First-principles data

In6PSb3As2 (space group C2) | PET-MAD-S 1.6 (machine-learned potential) | incompressibility: 50 GPa
Mg3Sc6HfTi2 (space group Cmmm) | PET-MAD-S 1.6 (machine-learned potential) | incompressibility: 55 GPa
InGeO3 (space group P-31m) | LDA | incompressibility: 116 GPa
TaW2MoP4 (space group P3m1) | PBEsol | incompressibility: 241 GPa
Sr2Zn3Ge (space group R-3m) | SevenNet-l3i5 (machine-learned potential) (remark: doubtful: it relaxed to a cell whose proportions differ from the given one's by over 8%) | incompressibility: 36 GPa
Ti4Ga3 (space group P6/mmm) | PBEsol | incompressibility: 131 GPa
Sc4C2SbAs (space group P-6m2) | PET-OMat-S (machine-learned potential) | incompressibility: 101 GPa
Ga4In2N2SbAs3 (space group P1) | PET-OMAD-S (machine-learned potential) | incompressibility: 76 GPa
Co2P2SeS (space group P2_1) | PBEsol | incompressibility: 168 GPa
LiNbOsSi (space group F-43m) | PBEsol | incompressibility: 207 GPa
PdAg2I6 (space group P-31m) | PET-MAD-S 1.6 (machine-learned potential) | incompressibility: 39 GPa
ordered HgTe0.25Se0.75 (space group Pm) | PET-OMat-S+D3(BJ) (machine-learned potential) | incompressibility: 22 GPa
Mo6AgNi (space group Pm-3) | HSE06 | incompressibility: 251 GPa
InGa3Al2P6 (space group Pmm2) | GFN1-xTB (tight binding) | incompressibility: 71 GPa
Sc6As3Te2Se (space group C2/m) | PET-MAD-S 1.6 (machine-learned potential) | incompressibility: 75 GPa
Ag2Ge4Sb5As (space group Cm) | SevenNet-0 (machine-learned potential) | incompressibility: 42 GPa
ordered In0.4Al0.6P (space group I-4m2) | PBEsol | incompressibility: 78 GPa
Pt2AuCu3 (space group P4/mmm) | PBEsol | incompressibility: 207 GPa
NiAg4Cu2 (space group I4/mmm) | PBEsol | incompressibility: 125 GPa
Ti2PtPd3 (space group Pmm2) | PET-OMAD-S (machine-learned potential) | incompressibility: 188 GPa
Sr2Ni3 (space group P-3m1) | PBEsol | incompressibility: 40 GPa
WMo2C3 (space group Cm) | PBEsol | incompressibility: 385 GPa
CdHgBe5S7 (space group R3m) | PET-OMAD-S+D3(BJ) (machine-learned potential) | incompressibility: 82 GPa
CrSnO2 (space group P6_3/mmc) | PBEsol | incompressibility: 146 GPa
CsZnBiF6 (space group P312) | PBEsol | incompressibility: 26 GPa
AgMg2AlO4 (space group I-42m) | PBEsol | incompressibility: 124 GPa
SrOsRuO6 (space group P312) | MACE-MPA-0 (machine-learned potential) | incompressibility: 78 GPa
marcasite-type FeSe2 (space group Pnnm), at 4 GPa | PBEsol | incompressibility: 158 GPa; vs observed: FeSe2 (marcasite-type orthorhombic, Pnnm) at ambient pressure: bulk modulus 121.6 GPa (single crystal, 300 K, single-crystal X-ray microdiffraction in diamond anvil cell)
ordered Pt5Sn0.5Ge0.5 (space group P-1) | PBEsol | incompressibility: 244 GPa
VIr2Rh (space group P4/mmm) | BEEF-vdW | incompressibility: 286 GPa
LaFe2C2 (space group I4/mmm) | PBEsol | incompressibility: 170 GPa
PbLa2SnO6 (space group R3) | MACE-MPA-0 (machine-learned potential) | incompressibility: 101 GPa